When tetragonal TaNbCo3Al3 (#99) ((001) in-plane biaxial strain of +2%, no out-of-plane cell relaxation) is calculated with MACE-MPA-0 (machine-learned potential), the strain-induced change in total energy is 12.12 meV/atom and the mean in-plane stress (negative in compression) is 6.602 GPa.
We ran MACE-MPA-0 (machine-learned potential) on LiCd2GaS4 (I-4) and found that its enthalpy of formation is -0.84 eV/atom.
When orthorhombic Ag2Al (#65) (uniaxial [010] strain of -1%) is calculated with DFT (r2SCAN), the electronic density of states near the Fermi level (within about 0.2 eV) is 0.246 states/eV per atom, the strain-induced change in total energy is 0.560 meV/atom and the uniaxial stress (tension positive) is -0.910 GPa.
When monoclinic ordered Ba0.5Sr0.5PbTe2 (#10) is calculated with hybrid DFT (HSE06), the computed bandgap energy is 2.15 eV.
We ran DFT (PBEsol) on hexagonal SrPdP (#194) (remark: without LO-TO splitting) and found that its maximum zone-center phonon frequency (no LO-TO splitting) is 317 cm-1.
We ran DFT (r2SCAN) on rhombohedral ZnMn2CrO6 (#146) ((0001) in-plane biaxial strain of +1.5%, no out-of-plane cell relaxation) (remark: doubtful: the cell's symmetry or starting geometry may have kept it from a lower structure) and found that its computed bandgap energy is 0.00 eV.
We ran r2SCAN+D4 on rhombohedral Cu3AgAl4O8 (#166) and found that its reciprocal of the direction-averaged inverse hole effective mass is 1.050 mₑ.
We ran r2SCAN+D3(BJ) on triclinic niobium(V) iodide (#2) (4 GPa) and found that its computed smallest valence-to-conduction band gap at the same k-point is 0.665 eV.
We ran hybrid DFT (HSE06) on BeZnSeTe (Pmm2) (-3% biaxial strain in the (010) plane, other dimensions held) and found that its computed bandgap energy is 2.08 eV.
When tetragonal Nb7Mn (#139) is calculated with HSEsol, the electronic density of states near the Fermi level (within about 0.2 eV) is 0.807 states/eV per atom.
When YPd (Cmcm) (on the lattice of YCu) is calculated with DFT (PBEsol), the bulk elastic modulus is 110 GPa.
When PtNi2Ge4 (R-3m) is calculated with optPBE-vdW, the atomic volume is 16.1 Å3/atom.
When monoclinic FeNi8Cu2 (#12) is calculated with DFT (PBEsol), the electronic density of states near the Fermi level (within about 0.4 eV) is 1.148 states/eV per atom, the spin polarization P close to the Fermi level is -48.87 % and the largest on-site spin moment is 2.730 μB.
We ran DFT (PBEsol) on orthorhombic K2PdO2 (#36) and found that its energy at which optical absorption first reaches 10 per micrometre is 3.390 eV, its optical constant n at 589 nm is 2.503, its optical constant n at 193 nm is 1.262 and its imaginary part of the refractive index at 193 nm is 1.044.
When orthorhombic carbon disulphide (#64) is calculated with r2SCAN+D3(BJ) (remark: doubtful), the average electron effective mass is 1.08 mₑ.
When LaAu4Al3 (P4/mmm) is calculated with DFT (r2SCAN), the electronic density of states near the Fermi level (within about 0.2 eV) is 0.492 states/eV per atom.
When tetragonal Pt2Pd3 (#139) is calculated with DFT (PBEsol), the atomic volume is 14.7 Å3/atom.
In the lab, C4Cl6Ge2O4Ru (P21/c) shows b = 10.025 Å (X-ray diffraction, on the paper's own axes). When monoclinic C4Cl6Ge2O4Ru (#14) (4 GPa) is calculated with HSE06+D3, the a-axis lattice constant is 7.874 angstrom, the b is 9.387 angstrom, the c lattice constant is 10.92 angstrom, the crystal density is 3.050 g/cm³, the average nearest-neighbor distance is 1.657 angstrom and the shortest center-to-vertex distance in the O coordination polyhedron is 1.128 angstrom.
We ran MS2 on monoclinic ordered In1.5Ga0.5NAs (#8) (remark: doubtful: it includes the strain energy of another functional's geometry) and found that its enthalpy of formation is -0.03 eV/atom.
When tetragonal Mn2IrCo2PdGa2 (#115) (8 GPa) is calculated with LAK, the electronic density of states near the Fermi level (within about 0.2 eV) is 0.301 states/eV per atom, the spin polarization P close to the Fermi level is 14.89 % and the largest on-site spin moment is 3.555 μB.
When tetragonal UIr2Ge2 (#139) is calculated with optB86b-vdW (remark: not the ground state), the magnetic moment is 0.42 μ_B/atom.
When monoclinic FeCo3Ru4Ni6 (#6) is calculated with DFT (r2SCAN), the average nearest-neighbor distance at the 12-coordinate Ru site is 2.579 angstrom.
When monoclinic Y5ScSb6 (#12) ((001) in-plane biaxial strain of +0.75%) is calculated with PET-OMat-S (machine-learned potential), the atomic volume is 29.4 Å3/atom.
When tetragonal Y2CoIn8 (#123) (at the lattice parameters of Sc2CoIn8) is calculated with DFT (PBEsol), the electronic density of states near the Fermi level (within about 0.4 eV) is 0.389 states/eV per atom, the isotropic shear modulus μ (Hill approximation) is 46.53 GPa, the polycrystalline Young's modulus (Hill) is 119.7 GPa, the elastic stiffness coefficient c11 is 159.0 GPa, the elastic stiffness coefficient c12 is 58.77 GPa and the elastic stiffness coefficient c13 is 61.45 GPa.